Calculated properties

BaAuGe (P-6m2) / DFT (r2SCAN) (remark: doubtful: two programs disagree under PBEsol) / resistivity from phonons at 300 K (in the basal plane) 52.17 μΩ cm / resistivity from phonons at 300 K (along c) 441.2 μΩ cm / electron-phonon coupling constant λ 1.044
monoclinic CuAl5 (#12) / hybrid DFT (HSE06) / formation energy 0.0 eV/atom
Rb2TaSBr5 (I4mm) / hybrid DFT (HSE06) / formation energy -1.5 eV/atom
Ba2LaNbO6 (C2/m) / r2SCAN+D3(BJ) / volume 16 Å³/atom; vs experimental value: volume 15.61 Å³/atom (300 K, diffraction)
cubic Cs2S (caesium sulfide) (#225) / GAM / volume 48 Å³/atom; vs experimental value: Cs2S (Pnma): volume 39.93 Å³/atom (diffraction)
cubic In3PtSn8 (#221) / SevenNet-l3i5 (machine-learned potential) / elastic constant C11 15.51 GPa / elastic constant C12 18.15 GPa / elastic constant C44 -3.00 GPa
tetragonal CuGa3As2Se2 (#115) / rev-vdW-DF2 / theoretical band gap 0.0 eV
rhombohedral In2PSb (#160) / LAK / theoretical band gap 0.0 eV
monoclinic Pb2Sn3HgS6 (#8) / r2SCANh / theoretical band gap 1.1 eV
monoclinic Cd2MnI5Cl (#8) / r2SCAN+rVV10 / volume 34 Å³/atom
orthorhombic RbBa2TaO5 (#71) / PET-OMat-S (machine-learned potential) / mean lattice thermal conductivity at 300 K 2.405 W/(m K) / mean lattice thermal conductivity at 300 K with a single isotope of each element 2.410 W/(m K)
AuSn2In (I4/mmm), on the lattice of AuAg2In / AM05 / density of states within about 0.2 eV of the Fermi level 0.368 states/eV per atom
orthorhombic MnSe (manganese selenide) (#36) / DFT (r2SCAN) / highest zone-centre vibration of the computed cell 220.8 cm⁻¹ / largest spin moment on one atom 4.388 μB
TaHf4VC3 (P3m1) / AM05 (remark: doubtful: it includes the strain energy of another functional's geometry) / formation energy -0.6 eV/atom
BaIrSiO6 (P312) / HSE03 / largest spin moment on one atom 1.353 μB
MgCu2GeTe2Se2 (Fmm2) / HISS (remark: doubtful) / mean electron effective mass 0.34 m_e
orthorhombic ScGeSe3 (#36), +0.5% biaxial strain in the (010) plane / r2SCAN+rVV10 / density of states within about 0.2 eV of the Fermi level 0.236 states/eV per atom / energy relative to the unstrained cell 0.419 meV/atom / mean in-plane stress, positive in tension 0.587 GPa
Sr3Fe2O5 (Immm) / vdW-DF-C09 (remark: doubtful: it includes the strain energy of another functional's geometry) / formation energy -2.4 eV/atom
rhombohedral Cd4Zn3S5Te2 (#160), +0.5% biaxial strain in the (0001) plane / PET-OMat-S+D3(BJ) (machine-learned potential) / volume 25 Å³/atom
trigonal Sr3As2 (strontium arsenide) (#164) / DFT (r2SCAN) (remark: doubtful: it relaxed to a cell whose proportions differ from the given one's by over 8%) / volume 33 Å³/atom
cubic Cs3AuO (cesium auride oxide) (#221) / DFT (PBEsol) / longitudinal speed of sound in a polycrystal 2.136 km/s / transverse speed of sound in a polycrystal 1.114 km/s / elastic Debye temperature 110.7 K
orthorhombic Ta2TiMo9 (#71) / PET-OMat-S (machine-learned potential) / shear modulus (Hill average) 84.79 GPa / Young's modulus (Hill average) 226.4 GPa / highest zone-centre vibration of the computed cell 275.5 cm⁻¹ / energy of mixing from TaMo3 and TiMo3 in the Fm-3m structure -3.110 meV/atom / Poisson's ratio (Hill average) 0.335 / longitudinal speed of sound in a polycrystal 5.592 km/s
monoclinic Sc2GeSe (#12) / DFT (PBEsol) / density of states within about 0.4 eV of the Fermi level 0.289 states/eV per atom
monoclinic AuAlS2 (#15), -1.5% biaxial strain in the (001) plane / evGW0@PBEsol / theoretical band gap 1.3 eV